Computed values

Crystal; Symmetry; Case; Theory; Remark; Result; experiment
W8NbMo; P-1; -1.5% (001) biaxial strain; r²SCAN; doubtful; DOS within ~0.2 eV of EF 0.420 states/eV per atom; -
antiperovskite Sc3InN; Pm-3m; -1.2% uniaxial strain along [110]; OFR2; -; V/N 17.3 Å³/atom; unstrained Sc3InN (Pm-3m): volume = 17.60 Å³/atom (diffraction)
BaB2GeO6; R-3; -; GGA-PBEsol; -; bulk modulus K 119 GPa; -
MoWSe6; C2/m; -; HSE; -; excess enthalpy over a mechanical mixture of Im-3 WSe3 and Im-3 MoSe3 1.493 meV/atom; -
Hf2CN; Pmma; at the lattice parameters of Nb2CN; rMS-RPBEl; -; DOS within ~0.2 eV of EF 0.264 states/eV per atom; -
La4Lu2O9; P-3m1; -; r²SCAN; -; harmonic mean of the directional hole effective masses 2.008 m_e; -
In3GaSe4; Cmcm; at the lattice parameters of In3GaTe4; HISS; -; calculated direct gap Eg,dir 1.661 eV; -
CsAgF6; R-3m; under an applied pressure of 1.5 GPa; DSH; -; calculated direct gap Eg,dir 6.163 eV; -
RuAl2; Fddd; -; GGA-PBEsol; -; "unit-cell edge length a 4.702 Å; cell parameter along the b axis 7.976 Å; lattice parameter c 8.771 Å; density ρ 6.261 g cm⁻³; average distance from each atom to its closest neighbor 2.566 Å; smallest first-neighbour distance of ruthenium 2.566 Å"; a = 4.715 Å (on the paper's own axes), density = 6.206 g/cm³ (X-ray)
Ca2SnSe2S; Imm2; +0.75% (001) biaxial strain; rSCAN; -; V/N 26.1 Å³/atom; -
Pd10MgZn; C2/m; -; HISS; -; V/N 14.9 Å³/atom; -
ZnBeSi2As4; I-4; -; TASK; -; calculated VBM–CBM gap 1.89 eV; -
TiRhCuAl; F-43m; -; GGA-PBEsol; -; "DOS within ~0.2 eV of EF 0.802 states/eV per atom; average vF 2.834 10⁵ m/s; modulus of rigidity (Hill average) 55.40 GPa; Hill-averaged Young's modulus 150.6 GPa; elastic modulus C11 211.7 GPa; elastic modulus C12 162.2 GPa"; -
KAlSbH; R3m; ε_biax = +2% in the (0001) plane, all other strains zero; GGA-PBEsol; -; "energy difference ΔE with respect to the unstrained lattice 5.270 meV/atom; average in-plane normal stress (+ tensile, − compressive) 1.628 GPa"; -
scandium digermanide (ScGe2); Cmcm; -; HSE; -; E_f -0.59 eV/atom; -
Cu4As; I4/m; +2.4% uniaxial strain along [110], other dimensions held; SOGGA11; -; calculated VBM–CBM gap 0.00 eV; -